Computed values

* BaSrMg3O5 in Imm2: LDA mean electron mass 0.42 electron masses
* orthorhombic V3TaCN in Imm2, no. 44: r²SCAN energy of formation -0.70 eV per atom
* trigonal InHgRbF6 in P312, no. 149, fixed RbHgScF6 cell: r²SCAN static permittivity 6.5
* Li3TaO4 in C2/m, -3% biaxial strain in the (001) plane: HSE computed band gap 3.71 eV [lab value: unstrained Li3TaO4 (alloy, Fm-3m): band gap 4.65 eV]
* hexagonal BeNaSb in P-6m2, no. 187: PET-OMAD-S (machine-learned potential) bulk modulus 34 GPa
* rhombohedral AlGa3P4 in R3m, no. 160: r²SCAN (remark: without LO-TO splitting) top optical phonon 455 cm⁻¹
* B19 IrMo in Pmma, no. 51, ε_biax = +1% in the (001) plane: MACE-MPA-0 (machine-learned potential) volume 15.1 Å³ per atom [lab value: unstrained IrMo (Pmma): volume 14.64 Å³/atom (diffraction)]
* rhombohedral Au3Sr in R-3m, no. 166: vdW-DF-cx density of states within about 0.2 eV of the Fermi level 0.301 states/eV per atom, mean Fermi velocity 8.418 10⁵ m/s
* monoclinic Cd3BeTe3S in Cm, no. 8: B1WC computed smallest direct gap 1.797 eV
* chalcopyrite BeSiN2 in I-42d: HSE computed band gap 4.87 eV
* indium monophosphide (InP), shear strain of +5.4% between the [001] and [110] directions: r²SCAN computed smallest direct gap 0.809 eV [lab value: unstrained InP (sphalerite, F-43m): band gap 1.35 eV (at Γ)]
* LiMgPtSn in F-43m: HISS computed band gap 0.00 eV
* tetragonal Rh3Mo2Mg in P4/mmm, no. 123: SevenNet-l3i5 (machine-learned potential) (remark: without LO-TO splitting) top optical phonon 241 cm⁻¹
* trigonal SnAlTe3 in P-31m, no. 162, +2% biaxial strain parallel to (0001), zero out-of-plane strain: HSE computed band gap 0.80 eV
* tetragonal GaAuSe2 in P-4m2, no. 115: BEEF-vdW lowest optical phonon at the zone centre (negative if imaginary) -34.90 cm⁻¹
* triclinic Sn2HgMgAs3P in P1, no. 1: r²SCAN hole mass (harmonic mean over directions) 0.107 m_e, highest zone-centre vibration of the computed cell 342.7 cm⁻¹, energy of mixing from MgHgSn2As4 and MgHgSn2P4 in the I-4 structure 1.523 meV/atom